Computed values

* magnesite (MgCO3) (space group R-3c, #167): HSE06 computed direct gap E_g^dir 7.68 eV
* Co6Ga2Se7S2 (space group Cm, #8): r2SCAN volume 21 Å3/atom
* PbNb2S2 (space group P-3m1, #164): PBE calculated density 7.06 g/cm^3, formation energy with respect to competing phases 210 meV atom⁻¹, cohesion energy 5.21 eV per atom, DOS at E_F 0.65 per eV per atom
* PtBr4 (space group I41/a), gap: HSE06: the Bethe-Salpeter equation (on r2SCAN's bands, from HSE06's gap) optical gap (first bright exciton, based on the HSE06 fundamental gap) 1.74 eV
* KOH·2H2O (space group P4mm, #99), compare: mixture: PBE PBE-optimized volume 10.07 Å3/atom, ΔE_f (PBE) -1.165 eV per atom [experiment: KOH(H2O)2 (phase not stated): formation enthalpy -251.2 kcal/mol, or -1.21 eV/atom (298.15 K)]
* pyrite-type OsSe2: PBE volume 18 Å3/atom [experiment: volume 17.52 Å³/atom (diffraction)]
* TaTeSe (space group R3m, #160): optB86b-vdW calculated density 8.82 g/cm^3, DOS at E_F 1.136 per eV per atom
* SiH2F2·H2O (space group P2_1, #4): r2SCAN+D4 calculated density 1.66 g/cm^3
* BaZrS3 (space group Cmc21): HSE06 computed direct gap E_g^dir 0.76 eV [experiment: BaZrS3 (distorted perovskite, Pnma): band gap 1.81 eV (ceramic, 300 K, photoluminescence)]
* BaPt (space group Fm-3m, #225): HSEsol computed direct gap E_g^dir 0.23 eV, calculated density 8.78 g/cm^3, formation energy with respect to competing phases 204 meV atom⁻¹
* K2HgGeS4 (space group I-42m, #121): HSEsol volume 24 Å3/atom
* NaCa2Pd3As3 (space group P-6m2, #187): r2SCAN total magnetic moment per atom 0.0 μ_B/atom
* Cs2CN2 (space group C2/m, #12): r2SCAN volume 24 Å3/atom
* Sr2MgO2Cl2 (space group P2_1/m, #11): r2SCAN+rVV10 total magnetic moment per atom 0.0 μ_B/atom
* RbAg2AsS4 (space group I-42m): r2SCAN total magnetic moment per atom 0.0 μ_B/atom
* NaOs2P2 (space group I4/mmm, #139): r2SCAN+rVV10 volume 15 Å3/atom
* Gd2CuS4 (space group C2/m, #12): PBE largest atom-resolved magnetic moment 6.86 μB, magnetization 0.00 T, energy advantage of parallel spin alignment over the best alternative arrangement -5.1 meV per magnetic atom
* RbCoGe2O6 (space group Cmcm): r2SCAN+rVV10 volume 14 Å3/atom
* Rb2NaIrBr6 (space group Fm-3m, #225), spin-restricted: r2SCAN volume 31 Å3/atom
* KSiBO4 (space group I-4, #82): r2SCAN total magnetic moment per atom 0.0 μ_B/atom
* Tl3FeF6 (space group P2_1/c, #14): r2SCAN+rVV10 computed direct gap E_g^dir 2.30 eV
* ScOs2O6 (space group P21/c): r2SCAN total magnetic moment per atom 0.0 μ_B/atom
* cubic MgZrF6: r2SCAN0 volume 16 Å3/atom
* NiMnO(SO4) (space group C2/c, #15): r2SCAN+U largest atom-resolved magnetic moment 4.16 μB, magnetization 0.00 T, energy advantage of parallel spin alignment over the best alternative arrangement -22.1 meV per magnetic atom
* ZrTiTe4 (space group C2/m, #12): r2SCAN+rVV10 volume 29 Å3/atom
* LiBaBO3 (space group P63/mmc): a learned potential, harmonic, on a structure that the potential relaxed and DFT didn't minimum optical mode frequency at Γ from a machine-learning force field (MLFF, imaginary modes negative) -75 cm⁻¹, ω_max(Γ) (MLIP, no LO-TO splitting) 1290 cm⁻¹, lowest phonon frequency at cell-doubling wavevectors from a machine-learning potential (negative if imaginary) -118 cm⁻¹, MLIP minimum phonon frequency ω_min (negative if imaginary, otherwise 0) -118 cm⁻¹, MLIP maximum phonon frequency 1380 cm⁻¹
* Li2BaBeAs2 (space group C2/m, #12): r2SCAN calculated density 3.66 g/cm^3, cohesion energy 3.26 eV per atom
* Li6SbAs (space group P-6m2): HSE06 formation energy from the elements -0.7 eV per atom
* Lu2YFe3Al3 (space group R-3m): r2SCAN computed band gap 0.0 eV
* RbOsO3 (space group P-6m2, #187): r2SCAN total magnetic moment per atom 0.0 μ_B/atom
* FeOF (space group Pca21): r2SCAN+rVV10 largest atom-resolved magnetic moment 3.66 μB, magnetization 0.00 T, energy advantage of parallel spin alignment over the best alternative arrangement -365 meV per magnetic atom [experiment: FeOF (P42/mnm): ordered moment 4.8 μB (for Fe, 4.2 K)]
* LiSbS2 (space group Pnma), gap: HSE06, wavelength: 589, thickness: 500: r2SCAN+D4 with independent particles and HSE06's gap ion-clamped dielectric constant within the independent-particle approximation (IPA) 7.50